First-principles data

| formula | space group | system | theory | result | observed |
|---|---|---|---|---|---|
| tetragonal SnGe₄C | I4̄m2 | at 3 GPa | r2SCAN | cell volume per atom 19.9 Å^3/atom | - |
| Cs2AgAuTe2 | P-6m2 | - | HSE06 | lowest ω_opt(Γ) (< 0 if imaginary) 28.81 cm-1 | - |
| triclinic MoNbW₂ | P1̄ | - | HSE06 | calculated bandgap energy 0.00 eV | - |
| orthorhombic ZnMg₂PbSeTe₃ | Amm2 | - | PBEsol | formation energy per atom -0.59 eV/atom | - |
| rutile GeO₂ | - | +1.5% shear strain between [001] and [110] | PBEsol | static k value 14.1 | unstrained GeO2 (P42/mnm): static permittivity 14.5 (single crystal, in the basal plane, infrared reflectance) |
| Na2TeI6 | P-31m | on the lattice of Ag2TeI6 | rVV10 | lowest ω_opt(Γ) (< 0 if imaginary) 21.43 cm-1 | - |
| P2Te | P21/m | - | rev-vdW-DF2 | formation energy per atom 0.11 eV/atom | - |
| tetragonal Ac₂ZnO₄ | I4/mmm | - | N12 | bulk modulus K 146 GPa | - |
| Ga4Ge4Te3S | Pm | - | rVV10 | calculated bandgap energy 0.19 eV | - |
| monoclinic NiCo₂Ru₂ | P2/m | -3% biaxial strain in the (001) plane | rev-vdW-DF2 | magnetic moment per atom 0.70 μ_B/atom | - |
| tetragonal PbPdBaSi₂ | I4mm | on the lattice of BaPdGeSi2 | HSE06 | calculated bandgap energy 0.00 eV | - |
| Ga2SeTe2 | Imm2 | +1% biaxial strain in the (001) plane | r2SCAN | cell volume per atom 30.6 Å^3/atom | - |